Computed values

## strontium carbide (SrC6) in R-3m
LDA results
bulk modulus B_0: 153 GPa

## CaHfPt2 in P4/mmm
PET-OMat-S (machine-learned potential) results
remark: without LO-TO splitting
maximum zone-center phonon frequency (no LO-TO splitting): 190 cm⁻¹

## face-centered cubic gold, biaxial ε_∥ = -1.5%, (111) plane
r2SCAN results
average DOS within approximately ±0.2 eV of the Fermi level: 0.269 states/eV per atom
average Fermi velocity: 14.30 10⁵ m/s
Drude plasma energy ħω_p averaged over directions: 9.179 eV
unscreened plasma energy in the basal plane: 9.234 eV
intraband plasma frequency ω_p (E ∥ c): 9.066 eV
mean ρ_0 × λ over crystal directions: 8.471 10⁻¹⁶ Ω m²
measured: unstrained Au (Fm-3m): plasma energy 9.02 eV (Drude fit to measurements, epsilon infinity taken as 1), plasma energy 9.03 eV, plasma energy 8.7 eV

## Ru3Ga intermetallic in I4/mmm
PBEsol results
average DOS within approximately ±0.2 eV of the Fermi level: 1.170 states/eV per atom
average Fermi velocity: 3.509 10⁵ m/s
arithmetic mean of the Voigt and Reuss shear moduli: 96.12 GPa
modulus of elasticity (Hill average): 258.3 GPa
elastic stiffness coefficient c11: 369.9 GPa
elastic stiffness coefficient c12: 239.4 GPa

## calcium aluminum carbide (CaAl2C2) in P-3m1, under 4 GPa
PBEsol results
remark: without LO-TO splitting
maximum zone-center phonon frequency (no LO-TO splitting): 618 cm⁻¹

## InCu in P63/mmc
HSE03 results
volume: 19.3 Å^3/atom

## YbNi2Si2 in I4/mmm, -0.75% biaxial strain in the (100) plane
HSE06 results
average DOS within approximately ±0.2 eV of the Fermi level: 0.488 states/eV per atom
strain energy per atom: 1.152 meV/atom
mean in-plane stress σ_∥ (positive = tensile): -1.714 GPa

## Ta2Nb3C2N3 in P-6m2, with the lattice vectors of Ta2Mo3C2N3
PBEsol results
theoretical energy gap: 0.00 eV

## silver bismuthate in C2/m
BEEF-vdW results
heat of formation: -0.66 eV per atom

## sodium lutetium ruthenium hydride (NaLuRuH6) in F-43m, [110]–[001] shear strain: +4.5%
HSE06 results
theoretical energy gap: 4.03 eV

## cadmium zinc telluride (Cd3Zn2Te5) in Imm2
HSE12 results
theoretical energy gap: 1.99 eV
measured: Zn0.40Cd0.60Te (alloy, F-43m): band gap 1.84 eV (film, 4.5 K, exciton photoluminescence plus binding energy)

## rhodium silver antimonide (Rh3Ag2Sb) in P-3m1
HSE06 results
bulk modulus B_0: 177 GPa

## CaZrCu2 in P4/mmm
AM05 results
remark: doubtful
average Fermi velocity: 2.908 10⁵ m/s

## tantalum niobium nitride (TaNbN) in P4/nmm
r2SCAN results
lowest optical-branch frequency at the BZ center (negative for an imaginary mode): 98.98 cm⁻¹

## Ag2Ga2SSe3 in C2
HISS results
theoretical energy gap: 2.15 eV

## TaVCSi in P-3m1
PBEsol results
heat of formation: -0.59 eV per atom